Simulation summary

[GLLB-SC] NaInTe2 (space group I4/mcm), at 1 GPa: electron effective mass = 0.25 electron masses
[PBE+U] FeVO4 (space group Cmcm): lattice constant a = 5.680 Å, lattice constant b = 8.421 Å, lattice constant c = 6.273 Å; vs measured: a = 5.628, b = 8.272, c = 6.112 Å (on the paper's own axes)
[PBEsol] LiBi (space group P4/mmm), +0.8% uniaxial strain along [100] (remark: doubtful: the k-mesh, or the interpolation on it, may be too coarse): volume = 23 Å³ per atom
[GFN1-xTB (tight binding)] GeC (space group Cm), -1.2% uniaxial strain along [010]: theoretical band gap = 0.0 eV
[PBE] SnHgSe2 (space group P4/mmm), at 1.5 GPa: theoretical band gap = 0.0 eV
[PBE] ordered Cu2S0.5Se0.5 (space group Amm2): bulk modulus = 45 GPa
[r²SCAN] InAs (space group P6_3/mmc): lowest optical phonon at the zone centre (negative if imaginary) = 69.30 cm⁻¹
[PBEsol] CSi3 (space group P-4m2): lowest optical phonon at the zone centre (negative if imaginary) = 178.7 cm⁻¹
[PET-MAD-S 1.6 (machine-learned potential)] Hf2PtNiGe2 (space group P-4m2): volume = 18 Å³ per atom
[HSE06] Bi3SbTe6, sheet, -1.5% biaxial strain in its plane: theoretical smallest direct gap = 1.561 eV
[PBEsol] Y2In3N5 (space group I4/mmm) (remark: without LO-TO splitting): highest zone-center phonon = 590 cm⁻¹
[PET-MAD-S 1.6 (machine-learned potential)] AuAg2CuIn (space group R3m), at 4 GPa: volume = 17 Å³ per atom